[HISS] B1 Se1, carbon incorporated on the boron sublattice (C_B) in a sheet, 1 in every 32 substituted (remark: doubtful): electron affinity = 2.84 eV
[PBEsol+DMFT] α-BiFeO3, scandium incorporated on the iron sublattice (Sc_Fe), 1 in every 8 substituted: largest lasting moment of a d shell in the paramagnet = 4.694 μB, largest instantaneous moment of a d shell = 4.722 μB
[PBEsol] As1 Hf1 Rh1, thin (10-10)-oriented layer, thickness: approx. 11 Å, indexing: ordered cell, substitution: Zr for outermost Hf: mean distance to the nearest neighbour = 2.549 Å, height between the outermost atoms = 10.14 Å, distance from a replaced site to the nearest atom of the rest of the film = 2.635 Å
[PET-MAD-S 1.6 (machine-learned potential)] Ag1 As1 Cu2 S4 (C2, #5): energy of mixing from Cu3AsS4 and Ag3AsS4 in the I-42m structure = 27.87 meV/atom
[N12-SX] MgIn2HfO6 (R3), neutral Mg-on-In antisite (site 1 of 2), 40-atom cell: theoretical widest gap near the Fermi level = 4.255 eV, theoretical gap between filled and empty levels = 0.000 eV, net spin moment of the cell = 1 μB, largest spin moment on one atom = 0.155 μB
[BEEF-vdW] Ga1 Ir1 La1 Y1 (Amm2, #38): density of states within about 0.2 eV of the Fermi level = 0.837 states/eV per atom, mean Fermi velocity = 3.103 10⁵ m/s
[r2SCAN] Be2 Hf1 (P6/mmm, #191), niobium incorporated on the hafnium sublattice (Nb_Hf), 1 in every 12 substituted: substitution energy = -0.02 eV
[BEEF-vdW] Au2CuIn2Sn (P-4m2), Pb substituting for In (4-fold site), 1 in 8: density of states within about 0.4 eV of the Fermi level = 0.375 states/eV per atom
[vdW-DF-C09] ScAgAs2, (101) film, about 11 Å thick (on the ordered crystal's own axes): density of states within about 0.2 eV of the Fermi level = 0.416 states/eV per atom
[PBEsol] Al2 Ba1 S4 (I422, #97): bulk modulus = 36 GPa
[DD-r²SCANH] tetragonal LaVO4 (I41/amd): theoretical widest gap near the Fermi level = 5.675 eV, theoretical gap between filled and empty levels = 5.675 eV; vs experiment: LaVO4 (monoclinic monazite, P21/c): band gap 3.5 eV (powder)
[HSE06] Os1 Sb1 Te1 (P2_1/c, #14), (010)-oriented surface, 9.8 Å thick (remark: doubtful: it includes the strain energy of another functional's geometry): surface energy = 1.22 J/m2
[HSE03] Nb1 S1 Se1 Sn1 Te2 (Pm, #6): theoretical band gap = 0.00 eV
[rVV10] Hf3 Se8 Ta1 (P-3m1, #164), neutral tantalum-on-hafnium antisite (Ta_Hf) (site 2 of 2), 36 atoms/cell: density of states within about 0.4 eV of the Fermi level = 0.348 states/eV per atom
[r2SCAN] Ge3 La2 Zn6 (P-62m, #189), (10-10)-oriented surface, 13.2 Å thick: surface energy = 1.11 J/m2
[r²SCAN+rVV10] O8 Sn1 Ti1 Zr2 (Pmma, #51) (remark: doubtful: it includes the strain energy of another functional's geometry): energy of formation = -3.16 eV/atom
[PBEsol] Ag1 Gd1 Si1 (P-62m, #189), yttrium incorporated on the gadolinium sublattice (Y_Gd), 1 in every 9 substituted: density of states within about 0.4 eV of the Fermi level = 0.297 states/eV per atom, spin polarisation near the Fermi level = -19.76 %, net spin moment of the cell = 56.24 μB, largest spin moment on one atom = 7.000 μB
[HSE06] F6 K3 Sc1 (C2/m, #12): volume = 17.8 Å³/atom
[HSE06] Rh2 Sc1 Si2 (I4/mmm, #139), (100)-oriented surface, 7.9 Å thick: work function = 4.42 eV
[r2SCAN] Br10 Rb3 S2 Ta2 Tl1 (Pmm2, #25): density = 4.822 g/cm³, mean distance to the nearest neighbour = 2.753 Å, lattice constant a = 7.339 Å, lattice constant b = 7.345 Å, lattice constant c = 10.77 Å, mean distance from Tl to its 12 nearest neighbours = 3.702 Å
[HSE06] Ba6 Ni2 O7 Si1 (P1, #1), middle dopant pair: shortest distance between the two Si atoms = 2.177 Å
[PBEsol] Ca2 Si1 Te4 (Cmmm, #65): elastic Debye temperature = 199.8 K
[HSE06] Ir2 Ti3 Zn3 (P-62m, #189), neutral iridium-on-titanium antisite (Ir_Ti), 24 atoms/cell: density of states within about 0.4 eV of the Fermi level = 0.408 states/eV per atom
[HSE06] ordered Mg0.75Zn0.25Se0.125S0.625Te0.25 (Fmm2, #42): energy of formation = -1.23 eV/atom
[MACE-MPA-0 (machine-learned potential)] B8 Cr1 W1 (Pmmm, #47): energy of formation = -0.20 eV/atom
[r2SCAN] Ba5 O15 Ta4 (P-3m1, #164), rhenium incorporated on the tantalum sublattice (Re_Ta) (3-fold site), 1 in every 4 substituted (remark: doubtful): substitution energy = 5.73 eV
[PBEsol] ordered In0.625Ga0.375P0.125As0.875 (Pmm2, #25), zinc incorporated on the gallium sublattice (Zn_Ga) (next to 3 As and 1 P), 1 in every 6 substituted: substitution energy = 0.60 eV
[PBEsol] Be1 Na1 P1 (P4/nmm, #129), (101)-oriented surface, 13.0 Å thick: theoretical smallest direct gap = 0.644 eV
[rSCAN] Al2 Ru1 (Fddd, #70) (remark: doubtful: it includes the strain energy of another functional's geometry): energy of formation = -0.77 eV/atom
[r2SCAN] Al2 Mg6 Sr1 (P4/mmm, #123), yttrium incorporated on the strontium sublattice (Y_Sr), 1 in every 4 substituted: substitution energy = -0.03 eV
[PET-OMAD-S (machine-learned potential)] Cl3 K2 Tl1 (Immm, #71): volume = 30.8 Å³/atom
[PBEsol] Pb1 Se2 Sr1 (P4/mmm, #123), (110)-oriented surface, 12.3 Å thick: electron affinity = 3.00 eV